DFT results

crystal, symmetry, case, theory, result, observed
La2Co4Cu5Ag, Cmmm, -, r²SCAN, volume 16 Å³/atom, -
V5PdSb3, P6_3/mcm, -, r²SCAN, formation energy -0.1 eV/atom, -
MnAlF7, C2, -, r2SCAN+U, calculated band gap 2.5 eV, -
K3OsNb2O9, P-3m1, -, HSE, calculated band gap 1.4 eV, -
Zr3FeB4, Pmmm, -, r²SCAN, formation energy -0.8 eV/atom, -
CuCoSe2, P-42m, "double counting: fixed, bands: pbesol, kelvin: 600", PBEsol+DMFT at 600 K with a fixed double counting, "magnetic ions' share of the states at the poorer edge of the gap by DMFT, taken as 0 if there is no gap or a wide band sets it 0.00 %", -
Na4MgWO6, Fdd2, -, HSE, calculated band gap 5.0 eV, -
Al3O5H, C2/c, -, r²SCAN, bulk modulus 243 GPa, -
Cu7GaCr6O14, R-3, -, r2SCAN+U, shear modulus 59 GPa; Young's modulus 158 GPa, -
Mn2PdGa8(210), P4/mmm, -, r²SCAN, surface energy 1.1 J/m2, -
Cu2Se3, Pmn21, -, r2SCAN+rVV10, density 6.18 g/cm³; energy above competing phases 19 meV/atom; cohesive energy 3.42 eV/atom; states at Fermi level 0.59 per eV per atom, -
Li26MgBi9, P63/mcm, -, HSE, calculated band gap 0.0 eV, -
ScGaAl2O6, Pna21, -, r²SCAN, volume 10 Å³/atom, -
Fe9Si, I4_1/a, "double counting: fixed, bands: pbesol, kelvin: 600", "PBEsol+DMFT at 600 K with a fixed double counting, paramagnetic", paramagnet's gap by DMFT 0.0 eV; paramagnet's largest lasting local moment along one axis by DMFT 2.07 μB; largest instantaneous local moment along one axis by DMFT 2.47 μB, -
Y4GaN5, Cmc2_1, -, r²SCAN, magnetic moment 0.0 μB/atom, -
lanthanum nickel manganite, C2, -, r2SCAN+U, bulk modulus 174 GPa, -
Li4FeRh5O11, P6_3/mmc, -, r2SCAN+U, density 6.25 g/cm³; energy above competing phases 30 meV/atom, -
gallia, Cc, -, r²SCAN, bulk modulus 73 GPa, "Ga2O3 (C2/m): bulk modulus 182.6 GPa (single crystal, resonant ultrasound spectroscopy)"
Ga2WN4, R-3, no spin, r²SCAN, density 6.56 g/cm³; cohesive energy 5.17 eV/atom, -
W3O5, Pnnm, -, HSE, calculated band gap 0.8 eV, -
GeSb2S7, P6_3cm, -, r2SCAN+rVV10, density 3.39 g/cm³; energy above competing phases 231 meV/atom; cohesive energy 3.17 eV/atom, -
aluminum orthophosphate, Imma, -, r²SCAN, bulk modulus 183 GPa, "AlPO4 (α-quartz type, P3121): bulk modulus 29.3 GPa (298 K, adiabatic, Hill average from single-crystal constants, ultrasonic pulse)"
K2LiSb3O9, Pnn2, -, r²SCAN, volume 14 Å³/atom, -
VP2O7, P2_1, -, r2SCAN+DMFT on the frontier bands at 600 K, instantaneous local moment along one axis by DMFT on the frontier bands 1 μB, -
Co2B6O9F3(NO3), R3, -, HSE06+D3, bulk modulus in HSE06 54 GPa; shear modulus in HSE06 32 GPa; Young's modulus in HSE06 79 GPa, -
MgBe3TiB3P3O18, P-6c2, -, HSE, formation energy -2.6 eV/atom, -
TiSi2N4, Fd-3m, -, r²SCAN, shear modulus 141 GPa; Young's modulus 363 GPa, -
Fe3CoBe16Si4, P-43m, -, r²SCAN, formation energy -0.2 eV/atom, -
Si4O8(O2), P1, -, r2SCAN+rVV10, largest atomic moment 0.57 μB; magnetisation 0.12 T, -
Zr2Nb3Fe7, P-3m1, -, r²SCAN, formation energy 0.0 eV/atom, -
arsenic monofluoride, P3_1, -, r2SCAN+rVV10, density 4.03 g/cm³; energy above competing phases 244 meV/atom; cohesive energy 3.26 eV/atom, -
MgCo2Ge2, I4/mmm, -, r²SCAN, density 6.49 g/cm³; energy above competing phases 84 meV/atom; cohesive energy 3.87 eV/atom; states at Fermi level 0.38 per eV per atom, -